{"compound": "tin bismuth sulfide (SnBi₄S₇)", "space_group": "Cm", "method": "DFT-r2SCAN", "mean atomic volume [Å³ per atom]": 26.4}
{"compound": "ordered Sn₀.₂₅Ge₀.₂₅Si₀.₅N", "space_group": "I-4", "method": "DFT-PBEsol", "density of states N(E) averaged over approximately E_F ± 0.2 eV [states/eV per atom]": 0.156}
{"compound": "Mn-Au-Sn compound MnAu₂Sn", "space_group": "Fm-3m", "method": "DFT-PBEsol", "atomic orbital magnetic moment (most magnetic element) [μ_B]": -0.006}
{"compound": "FePt2Ni", "space_group": "P4/mmm", "method": "HISS", "calculated E_g [eV]": 0.00}
{"compound": "Ga6S2Se2Te5", "space_group": "C2/m", "method": "HSE06+D3(BJ)", "calculated E_g [eV]": 0.00}
{"compound": "zirconium boride (Zr₂B₃)", "space_group": "Cmcm", "system": "uniaxial strain ∥ [001]: +2%", "method": "PET-OMAD-S (machine-learned potential)", "mean atomic volume [Å³ per atom]": 11.4}
{"compound": "LaZn₂SbAs", "space_group": "P4/nmm", "method": "DFT-PBEsol", "mean atomic volume [Å³ per atom]": 21.9}
{"compound": "ordered Ba₂CaSn₀.₅Ge₀.₅Te₄", "space_group": "C2/m", "method": "DFT (LDA)", "remark": "doubtful", "CBM effective mass [m0]": 0.25}
{"compound": "Zr2CoGe", "space_group": "P21/m", "system": "+0.5% biaxial strain in the (010) plane", "method": "DFT-r2SCAN", "mean atomic volume [Å³ per atom]": 17.8}
{"compound": "anticotunnite Li₂O", "system": "uniaxial strain ∥ [001]: -1.5%", "expt.": "unstrained Li2O (Fm-3m): volume = 8.22 Å³/atom (diffraction)", "method": "PET-MAD-S 1.6+D3(BJ) (machine-learned potential)", "mean atomic volume [Å³ per atom]": 7.2}
{"compound": "nickel antimonide (Ni₃Sb)", "space_group": "I4/mmm", "method": "DFT-PBEsol", "Θ_D (elastic) [K]": 354.7}
{"compound": "Sr2MgSe3", "space_group": "P-3m1", "method": "DFT (LDA)", "mean atomic volume [Å³ per atom]": 25.6}
{"compound": "LiTa3O8", "space_group": "P21/c", "method": "optB88-vdW", "calculated E_g [eV]": 3.70}
{"compound": "plutonium sulfide (PuS)", "space_group": "P6₃/mmc", "system": "starting from the NiAs-type structure", "expt.": "PuS (Fm-3m): volume = 21.21 Å³/atom (diffraction)", "method": "DFT-PBEsol", "mean atomic volume [Å³ per atom]": 21.6}
{"compound": "chromium manganese telluride (CrMn₃Te₈)", "space_group": "R-3m", "method": "rev-vdW-DF2", "magnetic moment [μ_B/atom]": 0.92}
{"compound": "magnesium yttrium rhodium germanide (MgYRh₂Ge₂)", "space_group": "P-3m1", "method": "DFT-r2SCAN", "mean atomic volume [Å³ per atom]": 17.4}